Computed values

At the DFT-PBEsol level, the Cu-In-Sn compound CuInSn2 [P-3m1] shows a V/N of 23.1 Å3/atom.
According to PET-OMat-S (machine-learned potential), YRu2RhSi2 (yttrium ruthenium rhodium silicide) [Cmmm] has a V/N of 16.2 Å3/atom.
According to DFT-r2SCAN, the Lu-Au-Al compound LuAu3Al7 [R-3c] (uniaxial [11-20] strain of +0.5%) has a V/N of 17.6 Å3/atom. In experiments on unstrained LuAu3Al7 (R-3c), the volume is 17.52 Å³/atom (diffraction).
At the DFT-PBE level, InGaPAs [R3m] shows a V/N of 25.1 Å3/atom.
At the MACE-MPA-0 (machine-learned potential) level, Laves phase KBi2 shows a V/N of 36.8 Å3/atom.
At the PW91 level, CsCl-type HfOs (ε_biax = +1% in the (111) plane) shows a V/N of 17.5 Å3/atom. In experiments on unstrained HfOs (Pm-3m), the volume is 16.99 Å³/atom (diffraction).
At the DFT (LDA) level, Pb2GaNbO6 [Amm2] shows a V/N of 12.3 Å3/atom.
According to GFN1-xTB (tight binding), vanadium nitride [P63/mmc] (ε_biax = +1% in the (0001) plane) has a V/N of 8.2 Å3/atom. Experimentally, unstrained VN (Fm-3m) has a volume of 8.82 Å³/atom (293 K, diffraction).
According to DFT-r2SCAN, Pt4GeSi3 [Cmc21] (+0.5% biaxial strain in the (001) plane) has a V/N of 15.5 Å3/atom.
At the MACE-MPA-0 (machine-learned potential) level, CdCuSn2O6 (cadmium copper tin oxide) [R3] shows a V/N of 12.6 Å3/atom.
At the DFT-PBE level, La2FeCoSi2 (lanthanum iron cobalt silicide) [P-4m2] (ε_biax = -1% in the (100) plane) shows a V/N of 19.7 Å3/atom.
At the DFT-PBEsol level, In2Ga3AlN6 (indium gallium aluminum nitride) [Cm] (ε_biax = +3% in the (001) plane) shows a V/N of 12.9 Å3/atom.